{"compound": "O4SiSn", "space_group": "F-43m, no. 216", "method": "r2SCAN0", "calculated minimum direct energy gap [eV]": 6.077}
{"compound": "TaMoS2Se2", "space_group": "P-6m2", "system": "+3% biaxial strain in the (0001) plane, other dimensions held", "method": "PBE+D3(BJ)", "mean distance to the closest neighbouring atom [Å]": 2.524, "shortest bond length from Mo to its first coordination sphere [Å]": 2.461, "maximum distance from Mo to its first-shell neighbors [Å]": 2.461}
{"compound": "BiSb5Se9", "system": "two-dimensional crystal, in-plane uniaxial ε = +2.4%, ⊥ shortest lattice translation, other dimensions kept constant", "method": "PBEsol", "electron effective mass [m₀]": 0.11}
{"compound": "CdTe2Zn", "space_group": "P3m1, no. 156", "method": "PBEsol", "harmonic mean of the directional hole effective masses [m₀]": 0.159}
{"compound": "SnSb (tin antimonide)", "space_group": "P6/mmm, no. 191", "system": "1.5 GPa", "method": "r2SCAN", "average volume per atom [Å3/atom]": 27.4, "observed": "SnSb (Fm-3m) at ambient pressure: volume = 28.79 Å³/atom (diffraction)"}
{"compound": "CdTiO3 (cadmium titanium oxide)", "space_group": "Imma, no. 74", "method": "SevenNet-l3i5 (machine-learned potential)", "formation energy per atom [eV atom⁻¹]": -2.22, "observed": "CdTiO3 (phase not stated): formation enthalpy = -1231 kJ/mol, or -2.5513 eV/atom (298 K)"}
{"compound": "MnNa6O4", "space_group": "P63mc, no. 186", "method": "PBE", "largest single-site spin moment (m_max) [μ_B]": 4.106}
{"compound": "B1 indium(III) phosphide", "method": "PBEsol", "DOS near EF (about ±0.2 eV) [states/eV per atom]": 0.524, "average Fermi velocity [10⁵ m/s]": 7.514}
{"compound": "BrPV", "system": "two-dimensional crystal, both in-plane lattice constants changed by +2%", "method": "PBE", "DOS near EF (about ±0.2 eV) [states/eV per atom]": 0.884, "largest single-site spin moment (m_max) [μ_B]": 0.144}
{"compound": "Ti2VCN2", "space_group": "C2", "system": "C2 order", "method": "PET-MAD-S 1.6 (machine-learned potential)", "Hill-averaged shear modulus GH [GPa]": 156.3, "VRH Young's modulus [GPa]": 391.4, "max. Γ phonon freq. (computed cell) [cm⁻¹]": 662.0, "energy relative to the ordered Immm structure [meV/atom]": -9.191, "Hill-averaged Poisson ratio": 0.252, "speed of sound (longitudinal, polycrystalline) [km s⁻¹]": 9.281}
{"compound": "Co4MoNi3", "space_group": "P-4m2, no. 115", "method": "MACE-MPA-0 (machine-learned potential)", "average volume per atom [Å3/atom]": 11.4}
{"compound": "GeSiTi2", "space_group": "Pmmm, no. 47", "system": "(001) biaxial strain, ε = -3%", "method": "PBE", "DOS near EF (about ±0.2 eV) [states/eV per atom]": 0.605, "average Fermi velocity [10⁵ m/s]": 3.457, "total energy per atom referenced to zero strain [meV/atom]": 22.64, "average in-plane normal stress (+ tensile, − compressive) [GPa]": -8.118}